Compound	Symmetry	System	Theory	Remark	Result	experiment
Ti2TaMo3	-	(110) film, about 9 Å thick, with W for the outermost Ti	PBEsol	-	average nearest-neighbour interatomic distance 2.637 Å; separation of the outermost nuclei along the surface normal 6.683 Å; distance from a substituted site to the nearest host atom in the film 2.583 Å	-
TaNiSi	Pnma, #62	(100) facet, 9.2 Å film	MVS	-	DOS near EF (about ±0.2 eV) 0.837 states/eV per atom	-
InNbO4	I41/a, #88	-	HSE06	-	calculated band gap 3.9 eV	-
Pb2MgN6Ge6O6	R-3	-	HSE06	-	density 4.828 g/cm³; average nearest-neighbour interatomic distance 1.826 Å; unit-cell parameter a 8.580 Å; unit-cell parameter c 17.07 Å; avg. distance from Pb to its 6 NNs 2.736 Å	-
trigonal BaSi2	P-3m1, #164	(10-11) facet, 11.6 Å film	rMS-RPBEl	-	DOS near EF (about ±0.2 eV) 0.399 states/eV per atom	-
SrCa3Ge2	Pmc21	(110) surface, 12.8 Å film	HSEsol+SOC	-	conduction band minimum below the vacuum level 2.0 eV	-
UPdIn	P31m, #157	neutral point defect In_Pd (next to 6 In and 3 U), 27-atom cell	r²SCAN	-	DOS near EF (about ±0.4 eV) 1.038 states/eV per atom; DOS spin polarization near EF 56.32 %; net magnetic moment of the simulation cell (spin only) 24.54 Bohr magnetons; max. atomic spin moment ms 2.601 Bohr magnetons	-
AgH3NBr	P21/m, #11	(010) facet, 5.9 Å film	PBEsol	-	calculated Eg^dir 2.646 eV	-
C15 NbCr2	Fd-3m	Mg substituting for Nb, 1 in 8	optB88-vdW	-	substitution energy 0.6 eV	-
WMoS3Se	Imm2	neutral W vacancy, 24-atom cell, from the pure elements	optB88-vdW	doubtful: it includes the strain energy of another functional's geometry	formation enthalpy 4.8 eV	-
FeGa3	P42/mnm, #136	point defect Re_Fe, 1 in 8	r²SCAN	doubtful	unit-cell parameter a 6.231 Å; unit-cell parameter c 6.594 Å; mean dopant–neighbour distance over the 9 closest atoms 2.527 Å; relative change in mean atomic volume 3.040 %	-
SrCuO2	Cmcm	-	BEEF-vdW	-	calculated band gap 0.0 eV	optical gap 1.42 eV (roughly, for light polarised along the Cu–O chains, at 300 K, by optical absorption and photoreflectance, on a single crystal)